| crystal | symmetry | case | method | remark | result | lab value |
|---|---|---|---|---|---|---|
| orthorhombic lead zirconate | - | P_O (site 5 of 5), 1 in 24 | DFT (r2SCAN) | - | net spin magnetisation per cell 1 Bohr magnetons; maximum local spin moment 0.459 Bohr magnetons | - |
| akimotoite (magnesium metasilicate) | - | Ag_Si, 1 in 8 | hybrid DFT (HSE06) | - | theoretical largest gap near E_F 4.573 eV; theoretical electronic gap between occupied and empty levels 0.982 eV; net spin magnetisation per cell 1 Bohr magnetons; maximum local spin moment 0.311 Bohr magnetons | undoped MgSiO3 (enstatite, Pbca): band gap 8.8 eV (300 K, normal-incidence specular reflectance) |
| MgLa2MoO6 | C2/m | Sb substituting for Mg, 1 in 4 | DFT (r2SCAN) | - | near-Fermi-level density of states (DOS, window half-width ≈ 0.4 eV) 0.184 states/eV per atom; spin polarization near the Fermi level 95.67 %; net spin magnetisation per cell 9 Bohr magnetons; maximum local spin moment 1.618 Bohr magnetons | - |
| lanthanum disulfide | Immm, #71 | - | hybrid DFT (HSE06) | - | average volume per atom 26 Å^3/atom | LaS2 (Pnma): volume 22.93 Å³/atom (diffraction) |
| ScCo4Au | F-43m, #216 | - | PBEsol+DMFT | - | max. long-lived d moment (PM state) 0.816 Bohr magnetons; maximum instantaneous local moment of a d shell 1.588 Bohr magnetons | - |
| (110) ScInMnSe3 surface | Cmcm, #63 | 3.7 Å film | HISS | not the ground state | magnetization M 0.8 μB per atom | - |
| Cs2SrMgBi2 | P-4m2 | neutral Bi interstitial, 24-atom cell | hybrid DFT (HSE06) | - | theoretical largest gap near E_F 0.315 eV; theoretical electronic gap between occupied and empty levels 0.311 eV; net spin magnetisation per cell 1 Bohr magnetons; maximum local spin moment 0.189 Bohr magnetons | - |
| TiTaV2O6 | R3, #146 | - | DFT (r2SCAN) | doubtful: the average over energy may be far from the value at the Fermi level itself, and can even change the other way | near-Fermi-level density of states (DOS, window half-width ≈ 0.4 eV) 0.329 states/eV per atom | - |
| (11-20) Ni2In2Bi surface | P3m1, #156 | 8.8 Å film | hybrid DFT (HSE06) | - | theoretical band gap E_g 0.0 eV | - |
| (110) MgSc3Ir2 surface | P4/mmm, #123 | 8.8 Å film | HSEsol+SOC | - | theoretical band gap E_g 0.0 eV | - |
| Pd4AgSn | - | thin (100)-oriented layer, about 8 Å thick (on the ordered crystal's own axes), with Ni for the outermost Pd | HSE12 | doubtful | work function Φ 3.9 eV | - |
| Y2AlN3 | C2/m, #12 | - | MACE-MPA-0 (machine-learned potential) | - | average volume per atom 13 Å^3/atom | - |
| LuCo2Ge2 | I4/mmm, #139 | - | MS-B86bl | - | near-Fermi-level density of states (DOS, window half-width ≈ 0.2 eV) 0.413 states/eV per atom | - |
| LaCu2SnSb | - | (110) film, about 9 Å thick ({100} on the underlying tetragonal axes) | DFT (r2SCAN) | - | near-Fermi-level density of states (DOS, window half-width ≈ 0.2 eV) 0.387 states/eV per atom | - |
| (010) NiCu2Sn4 surface | C2/m, #12 | 6.2 Å film | DFT (r2SCAN) | - | near-Fermi-level density of states (DOS, window half-width ≈ 0.2 eV) 0.500 states/eV per atom | - |
| (11-20) Fe3Co3Ni surface | R3m, #160 | 4.9 Å film | MEAM (force field) | - | surface energy γ 2.2 J/m2 | - |
| (100) Mg4NiO5 surface | C2/m, #12 | 17.1 Å film | vdW-DF2 | doubtful: it includes the strain energy of another functional's geometry | surface energy γ 3.1 J/m2 | - |
| (11-20) Ga4NP3 surface | P3m1, #156 | 5.5 Å film | hybrid DFT (HSE06) | - | electron affinity 4.0 eV | - |
| Sc4O5 | I4/m | (001) surface, 4.3 Å film | DFT (r2SCAN) | - | electron affinity 2.6 eV | - |
| MgLa2Si2 | P4/mbm | Ce substituting for La, 1 in 12 | hybrid DFT (HSE06) | doubtful: the reference from which the result counts may be unsound | substitutional energy -0.6 eV | - |
| USeTe | Pnma | (110) surface, 7.3 Å film | DFT-PBEsol | - | surface energy γ 0.8 J/m2 | - |
| BeHg2Te3 | P3m1, #156 | Bi_Te (site 4 of 6), 1 in 24 | DFT (r2SCAN) | doubtful: the moment doesn't fit the electron count, so bands are partly filled on this k-mesh | net spin magnetisation per cell 0.556 Bohr magnetons; maximum local spin moment 0.082 Bohr magnetons | - |
| Y4Cu2ZnGa | R-3m, #166 | Zn_Y⁰ (next to 4 Cu, 3 Ga and 1 Zn), 32-atom cell | DFT-PBEsol | - | near-Fermi-level density of states (DOS, window half-width ≈ 0.4 eV) 0.795 states/eV per atom | - |
| MgTi5Ni6 | C2/m | neutral Mg-on-Ti antisite (site 3 of 3), 24-atom cell, from the pure elements | hybrid DFT (HSE06) | doubtful: it includes the strain energy of another functional's geometry | energy of formation -0.3 eV | - |